{"formula": "HfCuNS", "sg": "R-3m", "case": "O dopant on a S site (OS), 1 in 8", "xc": "B3PW91", "calculated largest spacing between adjacent energy levels near the Fermi level [eV]": 2.203, "calculated electronic gap between occupied and empty levels [eV]": 2.203}
{"formula": "MgTa3Fe8", "sg": "P3m1", "xc": "PBEsol+DMFT", "max. long-lived d moment (PM state) [μ_B]": 0.619, "maximum instantaneous local moment of a d shell [μ_B]": 1.876}
{"formula": "PdRh5Y6", "sg": "Cmmm", "case": "neutral Rh vacancy (VRh) (site 2 of 3), 36-atom cell, from the pure elements", "xc": "HSE06", "remark": "doubtful: it includes the strain energy of another functional's geometry", "defect formation enthalpy ΔHf [eV]": 1.94}
{"formula": "Sn3Pb3Te2Se4", "sg": "Cm", "xc": "MACE-MPA-0 (machine-learned potential)", "bulk modulus B0 [GPa]": 31}
{"formula": "Mg6Pt5Ag", "sg": "P2/m", "case": "(001) surface, 13.7 Å film", "xc": "HSE06", "work function φ [eV]": 4.23}
{"formula": "KAlS2", "sg": "C2/c", "xc": "r2SCAN", "calculated minimum direct energy gap [eV]": 4.074}
{"formula": "germanium telluride", "case": "Se dopant on a Te site (SeTe) in a sheet, 11.1% Se", "xc": "HISS+SOC", "calculated largest spacing between adjacent energy levels near the Fermi level [eV]": 2.298, "calculated electronic gap between occupied and empty levels [eV]": 2.298}
{"formula": "Ni4Cu3Zn", "sg": "I4/mmm", "case": "Ga substituting for Zn, 1 in 4", "xc": "HSE06", "substitution energy [eV]": -1.11}
{"formula": "rhombohedral KNbO3", "sg": "R3m", "xc": "mBEEF", "E_form [eV atom⁻¹]": -2.80, "measured": "KNbO3 (orthorhombic perovskite, Amm2): formation enthalpy -1336 kJ/mol (powder, 298 K, oxide melt solution calorimetry with thermochemical cycle)"}
{"formula": "Ba2CN2Br2(010) surface", "sg": "C2/m", "case": "9.2 Å film", "xc": "HSEsol", "remark": "doubtful: it includes the strain energy of another functional's geometry", "specific surface energy [J m-2]": 0.33}
{"formula": "β-sulphur trioxide", "case": "Pt dopant on a S site (PtS), 12.5% Pt", "xc": "r2SCAN+D3(BJ)", "remark": "doubtful", "calculated largest spacing between adjacent energy levels near the Fermi level [eV]": 1.919}
{"formula": "Ta4GeSi(101) surface", "sg": "P4/mcc", "case": "7.9 Å film", "xc": "r2SCAN+SOC", "remark": "doubtful: it includes the strain energy of another functional's geometry", "specific surface energy [J m-2]": 2.54}
{"formula": "Y2SnC", "sg": "R-3m", "case": "(11-20) surface, 7.2 Å film", "xc": "PET-OMat-S (machine-learned potential)", "specific surface energy [J m-2]": 0.98}
{"formula": "Al4P3As(11-20) surface", "sg": "P3m1", "case": "9.7 Å film", "xc": "PBEsol", "calculated electronic band gap [eV]": 1.65}
{"formula": "MnMoAs(110) surface", "sg": "F-43m", "case": "11.9 Å film", "xc": "PBEsol+DMFT", "max. long-lived d moment (PM state) [μ_B]": 2.838, "maximum instantaneous local moment of a d shell [μ_B]": 3.265}
{"formula": "WMoCrC3", "sg": "Amm2", "xc": "SevenNet-l3i5 (machine-learned potential)", "cell volume per atom [Å³ per atom]": 9.9}
{"formula": "Zn3FeSc4", "sg": "P4/mmm", "xc": "r2SCAN", "lowest optical phonon frequency at Γ (imaginary shown as negative) [cm-1]": 80.47}
{"formula": "Pd9ZrCa2", "sg": "P4/mmm", "case": "neutral Pd interstitial (Pd_i), 24-atom cell, from the pure elements", "xc": "OFR2", "remark": "doubtful: it includes the strain energy of another functional's geometry", "defect formation enthalpy ΔHf [eV]": 1.50}
{"formula": "thallium manganese chloride(001) surface", "sg": "Pnma", "case": "14.4 Å film", "xc": "r2SCAN", "electron affinity (EA) [eV]": 3.34}
{"formula": "RbMgCl3", "sg": "P63/mmc", "case": "neutral Rb vacancy (site 2 of 2), 40-atom cell", "xc": "r2SCAN", "remark": "doubtful: the moment doesn't fit the electron count, so bands are partly filled on this k-mesh", "net spin magnetization integrated over the cell [μ_B]": 0.865, "largest single-site spin moment (m_max) [μ_B]": 0.171}
{"formula": "B-Ta2O5", "sg": "C2/c", "case": "Sb substituting for Ta, 1 in 8", "xc": "LDA", "remark": "doubtful: it includes the strain energy of another functional's geometry", "substitution energy [eV]": 5.23}
{"formula": "Bi3Sr5", "sg": "P63/mcm", "case": "Pb dopant on a Bi site (PbBi), 1 in 12", "xc": "PET-MAD-S 1.6 (machine-learned potential)", "substitution energy [eV]": 0.72}
{"formula": "Al4InN2P3(11-20) surface", "sg": "R3m", "case": "7.3 Å film", "xc": "SG4", "electron affinity (EA) [eV]": 4.11}
{"formula": "zircon-type LuVO4", "sg": "I41/amd", "case": "Yb substituting for Lu, 1 in 6", "xc": "r2SCAN+rVV10", "remark": "doubtful: it includes the strain energy of another functional's geometry", "substitution energy [eV]": 1.31}